Calculated properties

| Formula | Symmetry | Case | Theory | Remark | Result | observed |
|---|---|---|---|---|---|---|
| NiCu | I4₁/amd, No. 141 | with the lattice vectors of AuCu | BLYP | - | density of states within about 0.2 eV of the Fermi level 1.658 states/eV per atom; mean Fermi velocity 1.725 10⁵ m/s; spin polarisation near the Fermi level -73.25 %; largest spin moment on one atom 0.514 μB | - |
| BaSr₂S₃ | Immm, No. 71 | - | PET-OMat-S (machine-learned potential) | - | lowest optical phonon at the zone centre (negative if imaginary) -90.65 cm⁻¹ | - |
| TlPbI₃ | R3̄, No. 148 | - | HISS | - | volume 47 Å³/atom | TlPbI3 (Cmcm): volume = 40.81 Å³/atom (diffraction) |
| SrCaCdAsSb | Cmc2₁, No. 36 | - | DFT (PBEsol) | - | volume 28 Å³/atom | - |
| Cu₂MoBr₆ | R3̄, No. 148 | ε_biax = +2.4% in the (0001) plane | r2SCAN meta-GGA | - | density of states within about 0.2 eV of the Fermi level 0.614 states/eV per atom; spin polarisation near the Fermi level 98.93 %; largest spin moment on one atom 2.007 μB | - |
| RhCu2Zn4 | I4/mmm | - | HSE06 hybrid DFT | doubtful: it includes the strain energy of another functional's geometry | formation energy -0.3 eV/atom | - |
| V₅Ni | P2/m, No. 10 | ε_biax = +1% in the (001) plane | MEAM (force field) | - | lowest optical phonon at the zone centre (negative if imaginary) 115.0 cm⁻¹ | - |
| ordered MgSe₀.₅Te₀.₅ | P3m1, No. 156 | - | PET-MAD-S 1.6 (machine-learned potential) | - | volume 30 Å³/atom | - |
| FeIn | P4/mmm, No. 123 | - | AM05 | - | net magnetic moment 1.0 μB/atom | - |
| ordered CdS₀.₅Te₀.₅ | R3m, No. 160 | - | DFT (PBEsol) | - | volume 29 Å³/atom | - |
| RhPdO₂ delafossite | - | - | HSE06 hybrid DFT | without LO-TO splitting | highest zone-center phonon frequency 710 cm-1 | highest zone-centre phonon = 664 cm⁻¹ (delafossite, A1g, highest of Raman-active modes only, Raman scattering) |
| Nb₆RhAu | Pm3̄, No. 200 | - | r2SCAN meta-GGA | - | electron-phonon coupling constant λ 1.038; electrons' mean free path at 300 K 1.604 nm | - |
| ordered Mg₀.₆Zn₀.₄O | C2/m, No. 12 | ε_biax = +1.5% in the (010) plane | HSE06 hybrid DFT | - | computed smallest direct gap 4.556 eV; energy relative to the unstrained cell 4.868 meV/atom; mean in-plane stress, positive in tension 5.386 GPa | - |
| CdHe2HfF6 | Fm-3m | - | HSE06 hybrid DFT | - | computed band gap 8.5 eV | - |
| Rb₂CuAuC₄ | Pmmm, No. 47 | P = 1.5 GPa | DFT (PBEsol) | - | volume 23 Å³/atom | - |
| TaW₃ | Immm, No. 71 | (001) biaxial strain, ε_∥ = +2%, ε_⊥ = 0 | PET-OMAD-S (machine-learned potential) | - | lowest optical phonon at the zone centre (negative if imaginary) 137.6 cm⁻¹ | - |
| ordered Ba₀.₂₅Sr₀.₅Ca₀.₂₅Se | Cmmm, No. 65 | ε_biax = -1.5% in the (010) plane | r2SCAN meta-GGA | - | energy relative to the unstrained cell 5.152 meV/atom; mean in-plane stress, positive in tension -1.847 GPa | - |
| Ba₂Al₂O₅ | C2/m, No. 12 | - | HSE06 hybrid DFT | - | computed smallest direct gap 5.622 eV | - |
| AlB₂N₃ | P4̄m2, No. 115 | ε_biax = +1.5% in the (001) plane | OFR2 | - | volume 8 Å³/atom | - |
| Ba₃As₂P₄N₈O₆ | P1̄, No. 2 | uniaxially strained by +2.4% along [001] | HSE06 hybrid DFT | - | computed smallest direct gap 5.257 eV; energy relative to the unstrained cell 3.730 meV/atom; uniaxial stress, positive in tension 3.612 GPa | - |
| ordered Sc₀.₂₅Ga₀.₂₅Al₀.₅N | P3m1, No. 156 | uniaxially strained by +0.5% along [0001] | r2SCAN0 | - | computed smallest direct gap 5.297 eV | - |
| K2Ta2SeS3 | P3m1 | - | WC | - | hole mass (harmonic mean over directions) 0.478 m_e | - |
| Rb₂NaInBr₄ | P2/m, No. 10 | - | DFT-LDA | - | computed smallest direct gap 2.853 eV | - |
| CrFe2Ir9 | P-3m1 | - | vdW-DF-cx | doubtful: it includes the strain energy of another functional's geometry | energy of mixing from FeIr3 and CrIr3 in the Pm-3m structure -6.255 meV/atom | - |
| In3AlAs2Sb2 | P3m1 | - | GAM | without LO-TO splitting | highest zone-center phonon frequency 308 cm-1 | - |
| In₃GaN₂SbP | Cm, No. 8 | - | DFT-LDA | - | formation energy 0.0 eV/atom | - |
| TiRh₅ | Cmmm, No. 65 | P = 15 GPa | DFT (PBEsol) | without LO-TO splitting | highest zone-center phonon frequency 290 cm-1 | - |
| TaNbCu₃Al₃ | P4mm, No. 99 | ε_biax = -3% in the (001) plane | r2SCAN+D3(BJ)-ATM | - | volume 14 Å³/atom | - |
| Rh₂AuAl | P4/mmm, No. 123 | - | HSE06 hybrid DFT | - | computed band gap 0.0 eV | - |
| ordered In₀.₄Al₀.₆As | Imm2, No. 44 | - | DFT (PBEsol) | - | bulk modulus 65 GPa | - |
| ordered Mg₀.₇₅Zn₀.₂₅O | P6̄m2, No. 187 | ε_biax = +1.5% in the (0001) plane | rigid-ion Morse (force field) | - | volume 11 Å³/atom | - |
| alpha-RbN₃ | I4/mcm, No. 140 | - | r2SCAN meta-GGA | - | computed smallest direct gap 4.705 eV | - |